Simulation summary

Q: What does r2SCAN give for the point defect In_{Nb} in Nb4N5 (space group I4/m) (substituted fraction x = 1/16)?
A: The ΔE_sub is 4.36 eV.

Task: estimate the r2SCAN result for Sn substituting for Al in Sc2GaAlN4 (space group P2/m) (1 in 4).
Answer: a-axis lattice constant 5.305 Å, cell parameter along the b axis 3.091 Å, cell parameter along the c axis 5.360 Å, average bond length at the dopant site (6 nearest neighbors) 2.177 Å and per-atom volume change ΔV/V0 2.324 %

Q: What does r2SCAN give for the point defect W_{Sc} (site 2 of 2) in Sc4C2Bi (space group R-3m) (doped with 25% tungsten)?
A: The a-axis lattice constant is 3.360 Å, the cell parameter along the c axis is 37.36 Å, the average bond length at the dopant site (3 nearest neighbors) is 2.134 Å and the per-atom volume change ΔV/V0 is -6.353 %.

Q: What does PBEsol give for the (100) surface of Zn3Sb2 (trizinc diantimonide) (space group P-1) (slab thickness = 16.9 Å)?
A: The E_vac − E_VBM is 4.42 eV.

Q: What does r2SCAN+rVV10 give for the point defect V_{Zr}⁰ in Zr2RuGe2 (space group P4/mbm) (simulation box of 30 atoms)?
A: The electronic density of states near the Fermi level (within about 0.4 eV) is 0.482 states/eV per atom.

Task: estimate the MS0 result for the point defect I_{Te} in Y4As3Te (space group Pmmm) (substituted fraction x = 1/4).
Answer: electronic density of states near the Fermi level (within about 0.4 eV) 0.255 states/eV per atom

Task: estimate the r2SCAN result for the (010) surface of Ga2S3 (gallium(III) sulfide) (space group Cm) (slab thickness = 5.5 Å).
Answer: E_vac − E_CBM 4.19 eV

Q: What does HSE06@PBE give for BiSbSe2Te (space group R3m)?
A: The calculated band-gap energy is 0.96 eV.
Experiment gives BiSbSe2Te (alloy, R-3m) a band gap of 0.16 eV (300 K, onset of infrared transmittance).

Task: estimate the LDA result for InSnI3 (space group R-3).
Answer: directionally averaged hole effective mass (harmonic mean) 0.443 m0

Q: What does PBEsol give for LaGa2Ge2 (space group P-3m1)?
A: The ΔEf is -0.46 eV per atom.

Q: What does r2SCAN+D3(BJ) give for a neutral Ti-on-Ag antisite in Ti3Ag2 (space group I4/mmm) (25-atom cell, Ag-rich)?
A: The ΔEf is 0.86 eV.

Q: What does MACE-MPA-0 (machine-learned potential) give for Ca2Zn4AlSn3 (space group C222)?
A: The Voigt–Reuss–Hill shear modulus is 20.59 GPa, the Hill Young's modulus EH is 53.87 GPa, the highest Γ-point phonon frequency of the simulation cell is 229.0 1/cm, the alloy formation enthalpy from the I4/mmm parent compounds CaZn2Al2 and CaZn2Sn2 is 1.774 meV/atom, the Poisson's ratio (Voigt–Reuss–Hill average) is 0.308 and the longitudinal wave velocity of the polycrystalline aggregate is 3.739 km s⁻¹.